Crystal, Symmetry, Case, Method, Remark, Result, measured
WRuSi, No. 216, -, GGA-PBEsol, doubtful, density of states within about 0.2 eV of the Fermi level 0.082 states/eV per atom, -
ScTi₂FeO₆, No. 146, -, GGA-PBEsol, -, volume 10.5 Å³ per atom, -
SnGeSi2O8, P3, +0.8% biaxial strain in the (0001) plane, GGA-PBE, -, mean electron effective mass 0.65 electron masses, -
cubic BaSnO3, Pm-3m, -, AM05, doubtful: the gap is so narrow that the bands may be inverted, hole mass (harmonic mean over directions) 0.978 m_e, -
B2 AuMg, Pm-3m, -, GGA-PBE, -, density of states within about 0.2 eV of the Fermi level 0.280 states/eV per atom; mean Fermi velocity 12.98 10⁵ m/s; shear modulus (Hill average) 30.35 GPa; Young's modulus (Hill average) 81.06 GPa; elastic constant C11 101.1 GPa; elastic constant C12 72.59 GPa, -
Ti₂Si₃C₅, No. 160, -, GGA-PBEsol, -, hole mass (harmonic mean over directions) 1.463 m_e; shear modulus (Hill average) 77.08 GPa; Young's modulus (Hill average) 204.5 GPa; elastic constant C11 369.6 GPa; elastic constant C12 114.9 GPa, -
Rb2CsScF6, I4/m, -, r²SCAN, -, volume 20.5 Å³ per atom, -
YGa2, P6/mmm, -, r²SCAN, -, lattice constant c 4.140 Å; density 6.076 g/cm³; mean distance to the nearest neighbour 2.664 Å, "a = 4.211, c = 4.112 Å (diffraction)"